Computed values

Rh$_3$TlSnS$_2$ (R$\bar{3}$m) / r2SCAN shifted to the HSE06 gap+SOC / refractive index at long wavelengths 5.73 / electronic permittivity 32.9 / refractive index at 589 nm 2.77 / birefringence at long wavelengths 1.584 / birefringence at 589 nm 0.992 / onset of direct absorption at 1 per μm 0.45 eV
Na$_2$FeRhO$_4$ (P2/m) / r2SCAN+U shifted to the HSE06 gap / refractive index at long wavelengths 2.18 / electronic permittivity 4.73 / refractive index at 589 nm 2.31 / birefringence at long wavelengths 0.294 / birefringence at 589 nm 0.430 / onset of direct absorption at 1 per μm 2.34 eV
KTlBa$_2$F$_8$ (P2/m) / r2SCAN shifted to the HSE06 gap / refractive index at long wavelengths 1.53 / electronic permittivity 2.33 / refractive index at 589 nm 1.54 / birefringence at long wavelengths 0.030 / birefringence at 589 nm 0.031 / Abbe number 56
LiTiSi$_2$O$_6$ clinopyroxene (C2/c) / r2SCAN+U shifted to the HSE06 gap / refractive index at long wavelengths 1.73 / electronic permittivity 2.98 / refractive index at 589 nm 1.76 / birefringence at long wavelengths 0.026 / birefringence at 589 nm 0.035 / Abbe number 26
Cu$_6$Zn$_3$As$_4$S$_{12}$ (P1) / r2SCAN shifted to the HSE06 gap / refractive index at long wavelengths 2.92 / electronic permittivity 8.52 / refractive index at 589 nm 3.36 / birefringence at long wavelengths 0.041 / birefringence at 589 nm 0.226 / onset of direct absorption at 1 per μm 1.77 eV
β-magnesium silicide / r2SCAN shifted to the HSE06 gap / refractive index at long wavelengths 3.63 / electronic permittivity 13.2 / refractive index at 589 nm 4.72 / onset of direct absorption at 1 per μm 2.54 eV / theoretical onset above band gap 1.98 eV / onset of direct absorption at 10 per μm 2.57 eV; vs experiment: refractive index 4 (at 550 nm, approximate value), electronic permittivity 13.3 (300 K, quoted from Madelung's handbook)
C$_{24}$H$_{20}$BNa (sodium tetraphenylborate) (I$\bar{4}$2m) / r2SCAN+rVV10 shifted to the HSE06 gap / refractive index at long wavelengths 1.78 / electronic permittivity 3.16 / refractive index at 589 nm 1.83 / birefringence at long wavelengths 0.134 / birefringence at 589 nm 0.152 / Abbe number 22
CdTcF$_6$ (R$\bar{3}$) / r2SCAN shifted to the HSE06 gap / refractive index at long wavelengths 1.59 / electronic permittivity 2.54 / refractive index at 589 nm 1.61 / birefringence at long wavelengths 0.015 / birefringence at 589 nm 0.016 / Abbe number 50
Cs$_2$VOF$_5$ (I4mm) / r2SCAN shifted to the HSE06 gap / refractive index at long wavelengths 1.59 / electronic permittivity 2.52 / refractive index at 589 nm 1.61 / birefringence at long wavelengths 0.118 / birefringence at 589 nm 0.131 / Abbe number 38
C$_4$H$_{16}$Cl$_2$N$_8$NiS$_4$ (I4) / r2SCAN+rVV10 shifted to the HSE06 gap / refractive index at long wavelengths 1.78 / electronic permittivity 3.16 / refractive index at 589 nm 1.81 / birefringence at long wavelengths 0.047 / birefringence at 589 nm 0.054 / Abbe number 30
Cd3(PO4)2 (P21/c) / r2SCAN shifted to the HSE06 gap / refractive index at long wavelengths 1.71 / electronic permittivity 2.93 / refractive index at 589 nm 1.73 / birefringence at long wavelengths 0.029 / birefringence at 589 nm 0.030 / Abbe number 55
LaNpO$_4$(OH)$_2$ (P$\bar{1}$) / r2SCAN shifted to the HSE06 gap / refractive index at long wavelengths 1.96 / electronic permittivity 3.85 / refractive index at 589 nm 2.02 / birefringence at long wavelengths 0.272 / birefringence at 589 nm 0.295 / Abbe number 23
Ba$_2$SnS$_4$ (P2$_1$/m) / r2SCAN+rVV10 shifted to the HSE06 gap / refractive index at long wavelengths 2.21 / electronic permittivity 4.86 / refractive index at 589 nm 2.30 / birefringence at long wavelengths 0.063 / birefringence at 589 nm 0.061 / Abbe number 16
(CH$_3$NH$_3$)$_2$AgInBr$_6$ (P$\bar{3}$) / r2SCAN+rVV10 shifted to the HSE06 gap / refractive index at long wavelengths 1.84 / electronic permittivity 3.37 / refractive index at 589 nm 1.88 / birefringence at long wavelengths 0.034 / birefringence at 589 nm 0.035 / Abbe number 29
C$_{14}$H$_{10}$CuN$_4$O$_6$S$_2$ (P$\bar{1}$) / r2SCAN+rVV10 shifted to the HSE06 gap / refractive index at long wavelengths 1.79 / electronic permittivity 3.22 / refractive index at 589 nm 1.84 / birefringence at long wavelengths 0.448 / birefringence at 589 nm 0.489 / Abbe number 24
Ba$_3$InCl$_3$F$_6$ (P6$_3$/m) / r2SCAN shifted to the HSE06 gap / refractive index at long wavelengths 1.65 / electronic permittivity 2.73 / refractive index at 589 nm 1.67 / birefringence at long wavelengths 0.026 / birefringence at 589 nm 0.027 / Abbe number 56
Li2Ba2NpS5 (C2/m) / r2SCAN shifted to the HSE06 gap / refractive index at long wavelengths 2.21 / electronic permittivity 4.86 / refractive index at 589 nm 2.31 / birefringence at long wavelengths 0.141 / birefringence at 589 nm 0.170 / onset of direct absorption at 1 per μm 2.75 eV
Rb$_2$WF$_7$ (C2/c) / r2SCAN+U shifted to the HSE06 gap / refractive index at long wavelengths 1.54 / electronic permittivity 2.37 / refractive index at 589 nm 1.56 / birefringence at long wavelengths 0.026 / birefringence at 589 nm 0.027 / onset of direct absorption at 1 per μm 5.32 eV
CsBiMo$_2$O$_8$ (cesium bismuth molybdate) (P$\bar{3}$) / r2SCAN shifted to the HSE06 gap+SOC / refractive index at long wavelengths 1.89 / electronic permittivity 3.58 / refractive index at 589 nm 1.95 / birefringence at long wavelengths 0.002 / birefringence at 589 nm 0.009 / Abbe number 20
CsBiZn$_2$Br$_8$ (R$\bar{3}$) / r2SCAN+rVV10 shifted to the HSE06 gap / refractive index at long wavelengths 2.03 / electronic permittivity 4.12 / refractive index at 589 nm 2.11 / birefringence at long wavelengths 0.010 / birefringence at 589 nm 0.014 / Abbe number 16
Rb$_3$Ho$_2$YSe$_6$ (C2/m) / r2SCAN+rVV10 shifted to the HSE06 gap / refractive index at long wavelengths 2.26 / electronic permittivity 5.10 / refractive index at 589 nm 2.39 / birefringence at long wavelengths 0.100 / birefringence at 589 nm 0.137 / Abbe number 12
C$_{28}$H$_{26}$CuN$_4$O$_6$ (P$\bar{1}$) / r2SCAN+rVV10 shifted to the HSE06 gap / refractive index at long wavelengths 1.75 / electronic permittivity 3.07 / refractive index at 589 nm 1.79 / birefringence at long wavelengths 0.375 / birefringence at 589 nm 0.423 / Abbe number 26
InP$_4$N$_7$ (Pmn2$_1$) / r2SCAN shifted to the HSE06 gap / refractive index at long wavelengths 2.19 / electronic permittivity 4.78 / refractive index at 589 nm 2.26 / birefringence at long wavelengths 0.051 / birefringence at 589 nm 0.060 / Abbe number 24
Ba$_4$N$_2$ICl (R$\bar{3}$m) / r2SCAN+rVV10 shifted to the HSE06 gap / refractive index at long wavelengths 2.24 / electronic permittivity 5.01 / refractive index at 589 nm 2.43 / birefringence at long wavelengths 0.002 / birefringence at 589 nm 0.016 / onset of direct absorption at 1 per μm 2.37 eV
Cm$_3$NbO$_7$ (Cmcm) / r2SCAN shifted to the HSE06 gap / refractive index at long wavelengths 2.18 / electronic permittivity 4.76 / refractive index at 589 nm 2.24 / birefringence at long wavelengths 0.059 / birefringence at 589 nm 0.069 / Abbe number 26
C$_{14}$H$_{10}$O$_2$ (P$\bar{1}$) / r2SCAN+rVV10 shifted to the HSE06 gap / refractive index at long wavelengths 1.91 / electronic permittivity 3.65 / refractive index at 589 nm 2.01 / birefringence at long wavelengths 0.533 / birefringence at 589 nm 0.633 / Abbe number 11
monoclinic cerium tantalate / r2SCAN+U shifted to the HSE06 gap / refractive index at long wavelengths 2.08 / electronic permittivity 4.32 / refractive index at 589 nm 2.13 / birefringence at long wavelengths 0.043 / birefringence at 589 nm 0.061 / onset of direct absorption at 1 per μm 2.81 eV
Ba$_7$Ir$_6$O$_{19}$ (C2/m) / r2SCAN shifted to the HSE06 gap / refractive index at long wavelengths 3.31 / electronic permittivity 10.9 / refractive index at 589 nm 2.02 / birefringence at long wavelengths 1.539 / birefringence at 589 nm 1.327 / onset of direct absorption at 1 per μm 1.11 eV
NaYCoWO$_6$ (P2$_1$) / r2SCAN+U shifted to the HSE06 gap / refractive index at long wavelengths 2.12 / electronic permittivity 4.48 / refractive index at 589 nm 2.18 / birefringence at long wavelengths 0.060 / birefringence at 589 nm 0.073 / Abbe number 22
CuAlP$_2$S$_6$ (R3) / r2SCAN+rVV10 shifted to the HSE06 gap / refractive index at long wavelengths 2.51 / electronic permittivity 6.29 / refractive index at 589 nm 2.64 / birefringence at long wavelengths 0.440 / birefringence at 589 nm 0.527 / Abbe number 15
Gd$_2$MgGeO$_6$ (R$\bar{3}$) / r2SCAN shifted to the HSE06 gap / refractive index at long wavelengths 1.94 / electronic permittivity 3.75 / refractive index at 589 nm 1.96 / birefringence at long wavelengths 0.049 / birefringence at 589 nm 0.050 / Abbe number 60
Li7US6 (R3) / r2SCAN shifted to the HSE06 gap / refractive index at long wavelengths 2.13 / electronic permittivity 4.52 / refractive index at 589 nm 2.22 / birefringence at long wavelengths 0.046 / birefringence at 589 nm 0.057 / Abbe number 14